Simulation summary

orthorhombic TaPd2 [Immm, No. 71]; PBEsol (remark: without LO-TO splitting); highest-frequency Γ mode without LO–TO splitting 208 cm⁻¹
hexagonal close-packed elemental ruthenium; GFN1-xTB (tight binding) (remark: without LO-TO splitting); highest-frequency Γ mode without LO–TO splitting 197 cm⁻¹
cubic gallium monophosphide, under 1.5 GPa; PBEsol (remark: without LO-TO splitting); highest-frequency Γ mode without LO–TO splitting 364 cm⁻¹; vs expt.: GaP (zincblende, F-43m) at ambient pressure: highest zone-centre phonon = 365 cm⁻¹ (quoted experimental phonon frequency)
tetragonal TiTaGe2 [P4/mmm, No. 123]; MACE-MPA-0 (machine-learned potential) (remark: without LO-TO splitting); highest-frequency Γ mode without LO–TO splitting 242 cm⁻¹
tetragonal Ta2WCu [P4/mmm, No. 123]; MACE-MPA-0 (machine-learned potential) (remark: without LO-TO splitting); highest-frequency Γ mode without LO–TO splitting 164 cm⁻¹
hexagonal W2CSi [P-6m2, No. 187]; r2SCAN (remark: without LO-TO splitting); highest-frequency Γ mode without LO–TO splitting 614 cm⁻¹
cubic diamond (carbon), under 8 GPa; PET-OMAD-S (machine-learned potential) (remark: without LO-TO splitting); highest-frequency Γ mode without LO–TO splitting 1298 cm⁻¹; vs expt.: C (diamond, Fd-3m) at ambient pressure: highest zone-centre phonon = 1332 cm⁻¹ (single crystal, T2g, Raman)
B2 WMo [Pm-3m]; LDA (remark: without LO-TO splitting); highest-frequency Γ mode without LO–TO splitting 184 cm⁻¹
fluorite-type strontium dichloride, ε_[111] = -3%, uniaxial; PBEsol (remark: without LO-TO splitting); highest-frequency Γ mode without LO–TO splitting 186 cm⁻¹
TaRuRhTi [P4mm]; PET-OMat-S (machine-learned potential) (remark: without LO-TO splitting); highest-frequency Γ mode without LO–TO splitting 277 cm⁻¹
cubic HfAg2In [Fm-3m, No. 225]; PBEsol (remark: without LO-TO splitting); highest-frequency Γ mode without LO–TO splitting 140 cm⁻¹
trigonal SrAl2Ga2 [P-3m1, No. 164]; r2SCAN (remark: without LO-TO splitting); highest-frequency Γ mode without LO–TO splitting 253 cm⁻¹
cubic ordered Cd0.5Zn0.5 [Fd-3m, No. 227]; PBEsol (remark: without LO-TO splitting); highest-frequency Γ mode without LO–TO splitting 121 cm⁻¹
Rb2PdF6 [Fm-3m]; PBEsol (remark: without LO-TO splitting); highest-frequency Γ mode without LO–TO splitting 590 cm⁻¹
half-Heusler HfPtGe [F-43m]; r2SCAN (remark: without LO-TO splitting); highest-frequency Γ mode without LO–TO splitting 182 cm⁻¹
fluorite ceric oxide, +1% (001) biaxial strain; SevenNet-0 (machine-learned potential) (remark: without LO-TO splitting); highest-frequency Γ mode without LO–TO splitting 416 cm⁻¹; vs expt.: unstrained CeO2 (cubic fluorite, Fm-3m): highest zone-centre phonon = 464 cm⁻¹ (ceramic, 300 K, Raman scattering)